Computed values

triclinic C₁₄H₁₄N₄O₆ in #2 (+3% uniaxial strain parallel to [100]) was studied in r²SCAN+rVV10, where its V/N equals 9 Å³/atom. As measured, unstrained C14H14N4O6 (P-1) has a volume of 8.87 Å³/atom (100 K, diffraction).
monoclinic CuCd₂InS₄ in #8 was studied in PBEsol, where its V/N equals 23 Å³/atom.
Within rVV10, C2H9N4O4As in Cc (at 1 GPa) is found to have a V/N of 9 Å³/atom.
N in C2/m (at 1.5 GPa) was studied in r²SCAN+D3(BJ), where its V/N equals 16 Å³/atom.
Within HSE06+D3(BJ), C8H6S2 in P21/c is found to have a V/N of 11 Å³/atom. Measurements on it find a volume of 11.96 Å³/atom (173 K, diffraction).
orthorhombic BaSrMg₂Ag₂ in #42 was studied in PET-MAD-S 1.6 (machine-learned potential), where its V/N equals 30 Å³/atom.
Within r2SCAN, cubic NpAl₃ in #221 (+4.5% uniaxial strain parallel to [110]) (remark: not the ground state) is found to have a V/N of 20 Å³/atom.
tetragonal La₂AsN in #123 was studied in PBEsol+D3, where its V/N equals 23 Å³/atom.
La5Y3Sb8 in R-3m (+1.5% biaxial strain in the (0001) plane) was studied in r2SCAN, where its V/N equals 34 Å³/atom.
Within PET-OMat-S (machine-learned potential), Y4C3 in I-43d (at 1.5 GPa) is found to have a V/N of 17 Å³/atom.
Y2CuAgSe4 in Pm (-1.2% biaxial strain in the (001) plane) was studied in r2SCAN, where its V/N equals 24 Å³/atom.
Within rVV10, monoclinic CCl₃F₃Si in #12 (at a pressure of 3 GPa) is found to have a V/N of 17 Å³/atom. As measured, CCl3F3Si (C2/m) at ambient pressure has a volume of 21.24 Å³/atom (diffraction).